- LiBF4 in No. 63: DFT-HSE06 calculated lowest direct bandgap 11.58 eV
- Th2AsP2 in No. 129: DFT-r2SCAN cell volume per atom 24.4 Å3/atom
- Ta3CoB2 in Amm2: DFT-r2SCAN heat of formation -0.58 eV per atom
- B2O2NH in No. 9: DFT-HSE06 calculated Eg 6.78 eV
- CsBi2BS5 in P21/m: r²SCAN+rVV10 heat of formation -0.71 eV per atom
- Zr2P2SeS in P4mm: DFT-r2SCAN shear modulus 32 GPa, Young modulus 78 GPa
- ReMnRu in Amm2: DFT-r2SCAN cell volume per atom 13.8 Å3/atom
- Pt5Ga2 in No. 12: DFT-PBE theoretical density 17.20 g/cm3, energy above the convex hull of competing phases 28 meV/atom, cohesive energy 5.16 eV per atom, D(EF) 0.49 per eV per atom
- Cs2AuOF in No. 63: DFT-HSE06 calculated lowest direct bandgap 2.55 eV, theoretical density 4.71 g/cm3, energy above the convex hull of competing phases 54 meV/atom
- NaAgMoO4 in No. 63: DFT-r2SCAN calculated lowest direct bandgap 2.69 eV
- MnSO4 in C2221: r²SCAN+U maximum local magnetic moment 4.20 μB, μ_0M_s 0.00 T, energy gain of the FM state over the most stable alternative spin configuration -4 meV per magnetic atom [expt.: MnSO4 (Cmcm): ordered moment = 4.8 μB (for Mn, 4.2 K, neutron powder diffraction)]
- MnPdSi in No. 189: DFT-r2SCAN maximum local magnetic moment 3.65 μB, absolute DOS spin polarization at EF 37 %